First-principles data

With DFT-HSE06, we obtain for Rb(NH₃)₂S (C2/c) a calculated energy gap of 0.0 eV.
Calculations on Ag₂AlF₆ (P2₁/c) with DFT-HSE06 yield a calculated energy gap of 0.0 eV.
With DFT-HSE06, we obtain for Ba₃GdInS₆ (R3̄c) a calculated energy gap of 3.4 eV.
With DFT-HSE06, we obtain for LaCuTeS (R3̄m) a calculated energy gap of 1.7 eV.
Calculations on La₃Ti₂O₇ (Fmmm) with DFT-HSE06 yield a calculated energy gap of 0.0 eV.
With DFT-HSE06, we obtain for Rb₂N₂Se (C2/c) a calculated energy gap of 2.5 eV.
Calculations on Pu2ClF6 (Immm) with DFT-HSE06 yield a calculated energy gap of 0.3 eV.
Calculations on Ba2ZrTiO6 (Fm-3m) with GW (G₀W₀@r²SCAN) yield a calculated energy gap of 4.2 eV. In the lab, Ba2ZrTiO6 (alloy, Pm-3m) shows a band gap of 3.3 eV (diffuse reflectance).
Calculations on KNaZnTe₂ (C2/c) with r²SCAN+rVV10 yield a calculated energy gap of 2.3 eV.
With DFT-HSE06, we obtain for Rb₃NaCe₃S₈ (R3̄m) a calculated energy gap of 2.0 eV.
With DFT-HSE06, we obtain for NaRhF₄ (P2₁/c) a calculated energy gap of 3.4 eV.
Calculations on CsGd(NH₂)₄ (Cc) with DFT-r2SCAN yield a calculated energy gap of 3.1 eV.
With r²SCAN+U+rVV10, we obtain for RbTl2MnI6 (P1) a calculated energy gap of 0.0 eV.
With DFT-HSE06, we obtain for Cs₂Y₂Bi₂S (I4/mmm) a calculated energy gap of 0.0 eV.
Calculations on C20H14Cl2N2 (P-1) with DFT-HSE06 yield a calculated energy gap of 4.5 eV.
Calculations on Sr₂Pd₂₁As₆ (Fm3̄m) with DFT-r2SCAN yield a calculated energy gap of 0.0 eV.
With DFT-HSE06, we obtain for TlCr₂Cl₆ (P2₁/m) a calculated energy gap of 0.3 eV.
Calculations on CoSb₂Se₄ (C2/m) with DFT-HSE06 yield a calculated energy gap of 1.3 eV.
Calculations on VNi9Al2 (P4/mmm) with DFT-r2SCAN yield a calculated energy gap of 0.0 eV.
With DFT-HSE06, we obtain for Rb₂Li₂PaSe₄ (C2/m) a calculated energy gap of 2.3 eV.
Calculations on Pr4N2Se3 (C2/c) with DFT-HSE06 (remark: 4f levels left out) yield a calculated energy gap of 2.1 eV.
With r²SCAN+rVV10, we obtain for Na₂InSbSe₄ (P2/m) a calculated energy gap of 0.6 eV.
With DFT-HSE06, we obtain for Pd₆Au₅As (Immm) a calculated energy gap of 0.0 eV.
Calculations on C₁₆H₁₄CdN₄O₂Se₂ (P2₁/c) with r²SCAN+rVV10 yield a calculated energy gap of 2.6 eV.
Calculations on C₃₀H₂₈N₂O₄ (P1̄) with DFT-HSE06 yield a calculated energy gap of 3.5 eV.
Calculations on K₃TeO₄F (P4̄3m) with DFT-HSE06 yield a calculated energy gap of 5.1 eV.
With DFT-HSE06, we obtain for ScRh₆Ir (P4/mmm) a calculated energy gap of 0.0 eV.
Calculations on Ba₂AlAmO₅ (P2₁) with DFT-HSE06 yield a calculated energy gap of 2.7 eV.
Calculations on Ag₃Ni₂O₄ (P6₃/mmc) with DFT-HSE06 yield a calculated energy gap of 0.0 eV.
With DFT-HSE06, we obtain for Dy₂Mo₂O₇ (I4₁/a) (remark: 4f levels left out) a calculated energy gap of 0.9 eV. Experimentally, Dy2Mo2O7 (Fd-3m) has a band gap of 0.17 eV (single crystal, 10 K, optical conductivity).
Calculations on HfZr₃Nb₈ (R3m) with DFT-r2SCAN yield a calculated energy gap of 0.0 eV.
With DFT-HSE06, we obtain for Li₂CeSnCl₈ (P1̄) a calculated energy gap of 1.3 eV.